DFT results

compound; symmetry; system; theory; remark; result; expt.
Mg₂LaTe₃F; P6̄m2; +2.4% biaxial strain in (0001), no Poisson relaxation; PBE0@PBE; -; computed smallest direct gap 3.334 eV; -
CaCdO₂; Pmma; in the unit cell of CaPbO₂; DFT (LDA); doubtful; "density of states within about 0.4 eV of the Fermi level 0.023 states/eV per atom; highest zone-centre vibration of the computed cell 328.6 cm⁻¹"; -
ordered Ge₀.₅Si₀.₅O₂; C2; -0.75% (001) biaxial strain; DFT (LDA); doubtful; hole mass (harmonic mean over directions) 6.022 m_e; -
cubic K2ReBr6; Fm-3m; -2% biaxial strain in the (111) plane; MACE-MPA-0 (machine-learned potential); not the ground state; "energy relative to the unstrained cell 1.858 meV/atom; mean in-plane stress, positive in tension -0.465 GPa"; -
Mg₂AsCl; R3m; -1.5% (0001) biaxial strain; LAK; -; volume 26.4 Å³/atom; -
8H-ZnS; -; under uniaxial strain of +2% in the [0001] direction, other dimensions fixed; DFT-PBE; -; "energy relative to the unstrained cell 2.977 meV/atom; uniaxial stress, positive in tension 2.569 GPa"; -
HfZrSe3Te; P3m1; -1% biaxial strain in the (0001) plane; r2SCAN+D3(BJ); -; density of states within about 0.2 eV of the Fermi level 0.156 states/eV per atom; -
Ni₂AgCuPd₂; Amm2; -; DFT (LDA); -; "density of states within about 0.2 eV of the Fermi level 1.237 states/eV per atom; spin polarisation near the Fermi level -50.59 %; largest spin moment on one atom 0.544 μB"; -
SrAl₂TiO₆; R32; -; rigid-ion Morse (force field); without LO-TO splitting; highest zone-center phonon 868 cm-1; -
ordered Ta₀.₅Nb₁.₅VN₃; P3m1; +0.75% (0001) biaxial strain; DFT (r2SCAN); -; "density of states within about 0.4 eV of the Fermi level 0.153 states/eV per atom; energy relative to the unstrained cell 2.533 meV/atom; mean in-plane stress, positive in tension 5.607 GPa"; -
BiSb5Se9; -; sheet; DFT-PBEsol; -; hole mass (harmonic mean over directions) 0.768 m_e; -
rock-salt SrTe; Fm-3m; -; r2SCAN+D3(BJ); -; bulk modulus 36 GPa; bulk modulus = 40 GPa (powder, high-pressure X-ray diffraction)